[PBEsol] MoCo2B4 (Immm): V/N = 8.0 Å3/atom; vs experimental value: volume 8.34 Å³/atom (diffraction)
[PBE] (100) In2S2Se surface (C2), 9.9 Å film: VBM depth below vacuum = 5.92 eV
[LDA] CuAl7 (R-3m), neutral aluminum-site vacancy (site 3 of 4), 32-atom cell: N(E) within ~0.4 eV of E_F = 0.389 states/eV per atom
[HSE06] (110) chalcopyrite copper indium diselenide surface, 4.1 Å film: conduction band minimum below the vacuum level = 3.68 eV; vs experimental value: CuInSe2 (chalcopyrite, I-42d): electron affinity 4.6 eV (300 K)
[PBE] Mg3Cd3S5Se (P3m1): calculated widest DOS gap near the Fermi level E_F = 1.645 eV, calculated highest occupied to lowest unoccupied eigenvalue gap = 1.645 eV
[WC] wurtzite ZnSe (P63mc), (10-10) surface, 6.9 Å film: VBM depth below vacuum = 5.72 eV; vs experimental value: ZnSe (F-43m): ionisation energy 6.76 eV
[PET-MAD-S 1.6 (machine-learned potential)] (10-10) MgAg surface (R-3m), 5.2 Å film: surface energy = 0.86 J/m²
[rev-vdW-DF2] GeSb2Se2Te2 (R3m): enthalpy of formation = -0.16 eV atom⁻¹
[PBEsol] MgMnGe (P4/nmm), (001) surface, 12.9 Å film: surface energy = 0.91 J/m²
[r2SCAN+rVV10] ScBi2FeO6 (R3) (remark: not the ground state): highest spin moment of any atom = 3.868 μB
[PBEsol] Cd2HgSTe2 (Imm2): frequency of the lowest Γ-point optical mode (negative values denote imaginary frequencies) = 22.68 cm-1
[PBE] (110) Li2PtSb surface (F-43m), 9.0 Å film: N(E) within ~0.2 eV of E_F = 0.290 states/eV per atom
[PBE] Ta2O5 (tantalum pentoxide) (Cmmm), (110) surface plane, 11.0 Å film: VBM depth below vacuum = 6.56 eV
[PBEsol] (001) MnFeAl2Sn2 surface (P-4m2), 6.0 Å film: surface energy = 1.02 J/m²
[r2SCAN+rVV10] AgVOSe (Pmm2): N(E) within ~0.4 eV of E_F = 0.372 states/eV per atom, DOS spin polarization near E_F = 90.65 %, highest spin moment of any atom = 1.944 μB
[PBE] InGaO3 (P63/mmc), germanium substituting for gallium, 25% Ge: calculated widest DOS gap near the Fermi level E_F = 0.277 eV, calculated highest occupied to lowest unoccupied eigenvalue gap = 0.000 eV; vs experimental value: undoped InGaO3 (β-Ga2O3 type, C2/m): band gap 3.3 eV (approximate)
[AM05] Al3GaO6 (R-3) (remark: doubtful: it includes the strain energy of another functional's geometry): enthalpy of formation = -2.69 eV atom⁻¹
[SevenNet-l3i5+D3(BJ) (machine-learned potential)] RbSbF6 (rubidium hexafluoroantimonate) (R-3), (11-20) surface plane, 7.7 Å film: surface energy = 0.19 J/m²
[PBE] Au6Cu (R-3m): enthalpy of formation = 0.00 eV atom⁻¹
[r2SCAN] (11-20) Li2BiNbO6 surface (R-3), 5.3 Å film: conduction band minimum below the vacuum level = 5.36 eV
[r2SCAN] Ni2B (I4/mcm): lattice parameter a = 4.929 angstrom, unit cell dimension c = 4.214 angstrom; vs experimental value: a = 4.98, c = 4.24 Å (CuAl2 type (C16))
[PBEsol] ordered Ta0.25Nb0.75O2 (Cmmm): N(E) within ~0.4 eV of E_F = 0.469 states/eV per atom
[PBE+D3(BJ)] ZrTiSnSe6 (Cm), 2D slab, 1 layer: conduction band minimum below the vacuum level = 5.36 eV
[LDA] Co3Ni2Si10 (P-1), Mn substituting for Ni, 1 in 4: lattice parameter a = 3.743 angstrom, b = 6.477 angstrom, unit cell dimension c = 8.390 angstrom, avg. dopant–NN distance (8 neighbors) = 2.290 angstrom, change in cell volume per atom = 0.422 %